Simulation summary

Q: What does mBEEF give for Mo2ReS4Se2 [Cm] (remark: doubtful: it includes the strain energy of another functional's geometry)?
A: The E_f is -0.52 eV atom⁻¹.

Q: What does rVV10 give for C10H4N2S2 [P-1] (-0.5% biaxial strain in the (010) plane)?
A: The volume is 12.2 Å3/atom.
In experiments on unstrained C10H4N2S2 (P-1), the volume is 12.78 Å³/atom (173 K, diffraction).

Task: estimate the r2SCAN+D3(BJ)-ATM result for C4Br4S3 [P-1] (-0.75% biaxial strain in the (010) plane) (remark: doubtful).
Answer: directionally averaged hole effective mass (harmonic mean) 3.003 m0

Task: estimate the rev-vdW-DF2 result for Mo3VSe3Te5 [P3m1].
Answer: volume 23.4 Å3/atom

Task: estimate the GAM result for CaFeOS [P21] (on the lattice of CaFeOSe).
Answer: highest spin moment of any atom 3.414 μ_B

Q: What does rVV10 give for Cl10H6Pb4Si4 [P-1] (-3.6% uniaxial strain along [100], other dimensions held)?
A: The ΔE vs. the undeformed cell is 2.434 meV per atom and the applied uniaxial stress (σ > 0 for tension) is -0.917 GPa.

Q: What does DFT (PBEsol) give for MnPb4 [Fmmm] (remark: not the ground state)?
A: The density of states within about 0.4 eV of the Fermi energy is 0.657 states/eV per atom and the highest spin moment of any atom is 3.284 μ_B.

Q: What does DFT (PBEsol) give for RbPbCl3 [R-3]?
A: The volume is 35.5 Å3/atom.

Q: What does SevenNet-l3i5 (machine-learned potential) give for BaPbZr2O6 [Pmm2]?
A: The volume is 15.4 Å3/atom.

Task: estimate the r2SCAN meta-GGA result for ReNiSn [P-43m].
Answer: density of states within about 0.4 eV of the Fermi energy 0.789 states/eV per atom, spin polarisation in the vicinity of the Fermi level 5.02 % and highest spin moment of any atom 1.061 μ_B

Q: What does HSE06@PBE give for PbCdS2 [P3m1] (on the lattice of PbCdSe2)?
A: The calculated minimum vertical band gap is 2.377 eV.

Q: What does optB88-vdW give for Bi2MgSn [Pmmn]?
A: The density of states within about 0.2 eV of the Fermi energy is 0.377 states/eV per atom.

Q: What does TM give for Pb2ZrTiO6 [P4/mmm]?
A: The median ħω of optical transitions is 5.450 eV.

Q: What does r2SCAN meta-GGA give for CGe2Pb [P3m1] (on the lattice of SnGe2C)?
A: The density of states within about 0.2 eV of the Fermi energy is 0.277 states/eV per atom.

Q: What does r2SCAN meta-GGA give for Hg2Mg3S4Se [I-4m2] (remark: without LO-TO splitting)?
A: The ω_max(Γ) is 371 cm^-1.

Q: What does r2SCAN meta-GGA give for AsMoP [Pca2_1]?
A: The volume is 15.9 Å3/atom.

Task: estimate the SevenNet-l3i5 (machine-learned potential) result for Ba2Ni3P8Pd [P-4m2].
Answer: C11 101.2 GPa, C12 120.4 GPa, C13 74.24 GPa, C33 130.8 GPa and C44 34.15 GPa

Q: What does DFT (PBEsol) give for CdMnSe2 [Cm] (-1.6% biaxial strain in the (001) plane)?
A: The magnetic moment is 0.00 μB/atom.

Q: What does HSE06 hybrid DFT give for NbV2Si [Ama2] (-0.5% biaxial strain in the (100) plane)?
A: The volume is 13.8 Å3/atom.

Q: What does MACE-MPA-0 (machine-learned potential) give for Ga4BP4Sb [R3m]?
A: The wavenumber of the lowest-lying optical phonon at the Brillouin zone centre (negative if imaginary) is 39.72 cm^-1.

Q: What does HSEsol give for rhombohedral beta-CCuNS?
A: The onset of the high-absorption region (α ≥ 10/μm) is 4.294 eV, the reflectance at 589 nm is 14.65 %, the n at 589 nm is 2.240, the extinction coefficient k at 589 nm is 0.000, the n at 193 nm is 1.612 and the extinction coefficient k at 193 nm is 1.152.

Task: estimate the r2SCAN meta-GGA result for Fe8Ge3SiZr2 [Amm2] (spins ferromagnetic).
Answer: calculated energy gap 0.00 eV

Task: estimate the HSEsol result for Rh3Sn4 [R-3m].
Answer: calculated energy gap 0.00 eV

Q: What does MS-B86bl give for LiCu8 [I4/mmm]?
A: The density of states within about 0.2 eV of the Fermi energy is 0.302 states/eV per atom.

Task: estimate the rigid-ion Morse (force field) result for GeSn3O8 [P2/m].
Answer: volume 11.3 Å3/atom

Task: estimate the PET-MAD-S 1.6 (machine-learned potential) result for Pb2Sn4ZnCdTe8 [Fmmm].
Answer: E_f -0.34 eV atom⁻¹

Task: estimate the DFT (PBEsol) result for CoFe5MnNi [Immm] (-1.5% biaxial strain in the (001) plane).
Answer: largest Fe–ligand distance in the first coordination shell 2.417 Å and strain along the (001) plane normal 2.048 %

Q: What does DFT (PBEsol) give for Fe8MnNi3 [Pmmm] (at 5 GPa)?
A: The volume is 10.9 Å3/atom.

Q: What does rVV10 give for C4H11NO2Te [Pmn2_1] (at 6 GPa)?
A: The volume is 7.3 Å3/atom.

Task: estimate the DFT-LDA result for CrHf2MnZr2 [Cmcm] (remark: doubtful: it includes the strain energy of another functional's geometry).
Answer: E_f 0.05 eV atom⁻¹

Task: estimate the HSE06 hybrid DFT result for Cd2S2Te3Zn3 [R3m] (-1% biaxial strain in the (0001) plane).
Answer: calculated minimum vertical band gap 0.905 eV, ΔE vs. the undeformed cell 1.732 meV per atom and ⟨σ_∥⟩ (tension positive) -0.999 GPa

Task: estimate the r2SCAN meta-GGA result for NbO8Sc2V [Amm2].
Answer: length of lattice vector a 6.524 Å, b-axis length 5.845 Å, lattice parameter c 8.581 Å, mass per unit volume 3.672 g/cm^3 and mean nearest-neighbour distance 1.821 Å